First-principles data

* cubic Ca<sub>3</sub>Rh<sub>4</sub>Ge<sub>4</sub> in I-43m, cubic: r²SCAN volume 20 Å³/atom
* La3S4 in I-43d: r²SCAN volume 24 Å³/atom [expt.: volume 23.76 Å³/atom (diffraction)]
* tetragonal LiTlCl<sub>4</sub> in I-4, tetragonal: r²SCAN electronic permittivity 3.14
* rhombohedral MgIn<sub>2</sub>Se<sub>2</sub>S<sub>2</sub> in R-3m, rhombohedral: r2SCAN+rVV10 volume 26 Å³/atom